rhombohedral Nb4WCN4 (R3m) by hybrid DFT (HSE06) → calculated band gap 0.00 eV
lithium bismuth niobium selenide (Li$_2$BiNbSe$_6$) (P4/m), at p = 0.5 GPa by DFT (PBE) → calculated band gap 0.00 eV
tetragonal germanium(IV) oxide by GW (G₀W₀@PBE) → calculated band gap 2.76 eV [observed: band gap = 4.68 eV (rutile, 10 K, optical absorption)]
indium gallium selenide (InGa$_3$Se$_4$) (P3m1) by r2SCAN+rVV10 → calculated band gap 1.13 eV
SnGeO4 (I41md), +1.5% biaxial strain in the (001) plane by PBE0 → calculated band gap 3.49 eV
tantalum niobium oxide (TaNbO$_5$) (P2/m), -2.25% uniaxial deformation along [010] by HSE06@PBE → calculated band gap 4.69 eV
zinc-blende aluminium antimonide by DFT (PBEsol) → calculated band gap 1.13 eV [observed: band gap = 1.6 eV]
orthorhombic AlInGa2P3As (Imm2) by HSE06@PBE → calculated band gap 1.60 eV
tungsten molybdenum sulfide (W$_3$MoS$_8$) (Imm2), (010)-plane biaxial strain: -0.8% by DFT-LDA → calculated band gap 0.81 eV [observed: Mo0.25W0.75S2 (alloy, P63/mmc): optical gap = 1.9 eV (1 layer, reflectance contrast at room temperature)]
HfSi3C2Ge2 (P3m1), at 8 GPa by DFT-LDA → calculated band gap 0.00 eV
K$_2$TiCl$_4$Br$_2$ (Imm2) by DFT (r2SCAN) → calculated band gap 1.78 eV
Ru-Rh compound Ru$_5$Rh (Pmm2), +4.5% uniaxial deformation along [100] by DFT (r2SCAN) → calculated band gap 0.00 eV
manganese ruthenium germanide (Mn$_3$Ru$_3$Ge$_2$) (Amm2) by DFT (PBE) → calculated band gap 0.00 eV
rock-salt InN (Fm-3m) by hybrid DFT (HSE06) → calculated band gap 0.97 eV [observed: InN (P63mc): band gap = 0.7 eV (approximate)]
magnetite (triiron tetraoxide) (Fd-3m), under uniaxial strain of +2% in the [001] direction, other dimensions fixed by DFT-LDA → calculated band gap 0.00 eV
Na$_6$S$_5$O (P3), -1% uniaxial deformation along [1-100] by PW91 → calculated band gap 0.95 eV